Calculated properties

Rb2Zn2As2Br [I4/mmm]
functional: r2SCAN meta-GGA
calculated VBM–CBM gap: 0.00 eV

monoclinic KAsP2O7 [C2, monoclinic]
functional: r2SCAN meta-GGA
calculated VBM–CBM gap: 5.13 eV

orthorhombic KAg5Si3O9 [P2_12_12_1, orthorhombic]
functional: HSE06 hybrid DFT
calculated VBM–CBM gap: 2.76 eV

orthorhombic Sb2SeS2 [Pnma, orthorhombic]
functional: TASK
calculated VBM–CBM gap: 1.98 eV
experiment: Sb2SeS2 (alloy, Pnma): band gap 1.42 eV (film, optical transmission)

orthorhombic MoGaAl4 [C222_1, orthorhombic]
functional: r2SCAN meta-GGA
calculated VBM–CBM gap: 0.00 eV

Sc2Tc3Rh [P63/mmc]
functional: r2SCAN meta-GGA
calculated VBM–CBM gap: 0.00 eV

SrCaSn2O6 [R-3]
functional: HSE06 hybrid DFT
calculated VBM–CBM gap: 4.66 eV

AgScTe2 [R3m]
functional: HSE06 hybrid DFT
calculated VBM–CBM gap: 1.02 eV

trigonal LiPb2 [P-3m1, trigonal]
functional: r2SCAN meta-GGA
calculated VBM–CBM gap: 0.00 eV

monoclinic Lu4Be3O9 [P2_1/c, monoclinic]
functional: r2SCAN0
calculated VBM–CBM gap: 6.65 eV

tetragonal Ga2SnTe [I-42d, tetragonal]
functional: G0W0 with spin-orbit coupling
calculated VBM–CBM gap: 0.48 eV

CdGe4Si4S [R3m]
functional: HSE06 hybrid DFT
calculated VBM–CBM gap: 1.15 eV

monoclinic Lu2UO6 [C2/c, monoclinic]
functional: HSE06 hybrid DFT
calculated VBM–CBM gap: 2.58 eV

tetragonal CuHg2InS4 [I-42m, tetragonal]
functional: HSE06 hybrid DFT
calculated VBM–CBM gap: 0.76 eV

BeMoN2 [R3m]
functional: r2SCAN+rVV10
calculated VBM–CBM gap: 1.19 eV

Y5Co2Bi [I4/mcm]
functional: DFT (PBEsol)
calculated VBM–CBM gap: 0.00 eV

rhombohedral Rb7Na3Er4(IO3)F21 [R3m, rhombohedral]
functional: HSE06 hybrid DFT
remark: 4f levels left out
calculated VBM–CBM gap: 6.56 eV

hexagonal BaSr3Sc2Ga2O10 [P-62c, hexagonal]
functional: DD-RSH-CAM with spin-orbit coupling
calculated VBM–CBM gap: 5.65 eV

orthorhombic BeGaAsTe [Pmn2_1, orthorhombic], start: r²SCAN
functional: GW (G₀W₀@r2SCAN)
calculated VBM–CBM gap: 2.49 eV

trigonal In2Ga4O9 [P-3c1, trigonal]
functional: r2SCAN meta-GGA
calculated VBM–CBM gap: 2.65 eV

cubic lithium zinc iodide (Li2ZnI4) [Fd-3m, cubic]
functional: DD-r2SCANH with spin-orbit coupling
calculated VBM–CBM gap: 3.73 eV

orthorhombic V4P3S [Pmm2, orthorhombic]
functional: r2SCAN meta-GGA
calculated VBM–CBM gap: 0.00 eV

Sr6AuAl7O16 [I-42d]
functional: HSE06 hybrid DFT
calculated VBM–CBM gap: 3.53 eV

Se8S [C2]
functional: HSE06 hybrid DFT
calculated VBM–CBM gap: 1.70 eV

monoclinic Hf2GaSb [P2_1, monoclinic]
functional: HSE06 hybrid DFT
calculated VBM–CBM gap: 0.00 eV

rhombohedral HfSeS [R3m, rhombohedral]
functional: HSE06+D3
calculated VBM–CBM gap: 1.07 eV

orthorhombic actinium oxide (Ac2O3) [Cmcm, orthorhombic]
functional: HSE06 hybrid DFT
calculated VBM–CBM gap: 4.84 eV

orthorhombic ordered MgTe0.75S0.25 [Pmm2, orthorhombic]
functional: DD-r2SCANH with spin-orbit coupling
calculated VBM–CBM gap: 3.29 eV

orthorhombic CsAgSe [Cmcm, orthorhombic]
functional: HSE06 hybrid DFT
calculated VBM–CBM gap: 2.63 eV

trigonal HgB2S2 [P-3m1, trigonal]
functional: HSE06 hybrid DFT
calculated VBM–CBM gap: 0.00 eV

LiGaGeO4 [P4122]
functional: HSE06 hybrid DFT
calculated VBM–CBM gap: 4.76 eV

orthorhombic lead aluminate (PbAl2O4) [Ama2, orthorhombic]
functional: HSE06 hybrid DFT
calculated VBM–CBM gap: 4.96 eV